Computed values

hcp Cd (P63/mmc) | PBEsol | lowest optical phonon frequency at Γ (imaginary shown as negative): 35.93 cm-1
monoclinic lanthanum nickel boride LaNi₂B₂ (C2/c, #15) | OFR2 (remark: doubtful: it includes the strain energy of another functional's geometry) | enthalpy of formation: -0.51 eV/atom
rhombohedral NaAgYInI₆ (R3, #146), under biaxial strain of +1% in the (0001) plane | PBEsol | strain energy per atom: 0.464 meV atom⁻¹ | avg. in-plane stress (+ = tension): 0.198 GPa
trigonal barium titanium tin oxide Ba₃TiSn₂O₉ (P3̄m1, #164) | PET-MAD-S 1.6 (machine-learned potential) | GH: 107.3 GPa | VRH Young's modulus: 263.0 GPa | elastic stiffness c11: 304.4 GPa | elastic stiffness c12: 88.70 GPa | elastic stiffness c13: 86.30 GPa | elastic stiffness c33: 306.4 GPa
tetragonal Rb₂Ca₂H₄ClF (I4/mmm, #139) | PBEsol | effective mass of electrons: 0.51 m_e
tetragonal ordered Sn₀.₅Ge₀.₅S₂ (I4̄, #82) | MVS | calculated lowest direct band-gap energy E_dir: 3.350 eV
hexagonal rubidium gold telluride RbAuTe (P6₃/mmc, #194) | PET-MAD-S 1.6 (machine-learned potential) | enthalpy of formation: -0.77 eV/atom
monoclinic barium strontium zinc oxide Ba₂SrZn₃O₆ (C2, #5) | HSE06 | enthalpy of formation: -2.12 eV/atom
trigonal KGeAs (P3m1, #156) | PBEsol (remark: without LO-TO splitting) | ω_max(Γ): 257 cm-1
monoclinic niobium tungsten sulfide Nb₃WS₈ (C2/m, #12) | vdW-DF3-opt2 | volume: 18.4 Å3/atom
monoclinic silver sulfide AgS (C2/m, #12) | LDA (remark: doubtful: it relaxed to a cell whose proportions differ from the given one's by over 8%) | volume: 17.1 Å3/atom
rhombohedral lead tin oxide PbSnO₃ (R3̄c, #167) | PBEsol (remark: without LO-TO splitting) | ω_max(Γ): 715 cm-1
trigonal cesium cadmium yttrium fluoride CsCdYF₆ (P312, #149), constrained to the RbCdYF₆ lattice | PBEsol | lowest optical phonon frequency at Γ (imaginary shown as negative): 40.80 cm-1 | average ε∞: 2.178 | directionally averaged long-wavelength refractive index: 1.476 | birefringence n∥ − n⊥ relative to the optic axis: -0.053
tetragonal intermetallic Mo₂RuNi (I4/mmm, #139) | PBEsol | volume: 13.5 Å3/atom
ThCr2Si2-type SrCo₂Si₂ (I4/mmm, #139), under biaxial strain of -1% in the (001) plane | r2SCAN | unit cell dimension a: 3.865 Å | c: 11.02 Å | ρ: 5.282 g/cm^3 | mean nearest-neighbor separation: 2.421 Å | d_min(Sr–first shell): 3.189 Å | largest Sr–ligand distance in the first coordination shell: 3.364 Å; vs measured: unstrained SrCo2Si2 (I4/mmm): a = 3.974 Å (powder X-ray diffraction)
tetragonal barium rhodium tin germanide BaRhSnGe₂ (I4mm, #107) | HSE06 (remark: without LO-TO splitting) | ω_max(Γ): 212 cm-1
cubic Ba₂CdSeO₆ (Fm3̄m, #225) | TM | enthalpy of formation: -1.89 eV/atom
orthorhombic cadmium phosphide CdP₂ (Pna2₁, #33) | HSE06 | calculated bandgap energy: 2.13 eV; vs measured: CdP2 (P43212): band gap = 2.02 eV (single crystal, 293 K)
orthorhombic ordered Ti₃Te₁.₅Se₀.₅ (Amm2, #38) | LDA (remark: doubtful: it includes the strain energy of another functional's geometry) | formation energy referenced to the I4/mmm phases of Ti₃Te₂ and Ti₃Se₂: 7.707 meV atom⁻¹
orthorhombic rubidium indium selenide RbInSe (Cmcm, #63), +2% strain applied along the [010] axis | LDA | strain energy per atom: 1.771 meV atom⁻¹ | uniaxial stress σ (positive in tension): 0.872 GPa
rhombohedral H₃SBr (R3m, #160), +3% [11̄00] uniaxial strain, lateral dimensions fixed | HSE06+D3 | calculated lowest direct band-gap energy E_dir: 5.688 eV | strain energy per atom: 1.147 meV atom⁻¹ | uniaxial stress σ (positive in tension): 0.893 GPa
trigonal intermetallic ScLaPt₂Al₂ (P3̄m1, #164) | HSE06 | volume: 20.1 Å3/atom
FeRhCo4 (Amm2) | MACE-MPA-0 (machine-learned potential) | enthalpy of formation: 0.02 eV/atom
AlB2-type WB₂ | N12 | mean density of states in a window of roughly ±0.4 eV centred on EF: 0.454 states/eV per atom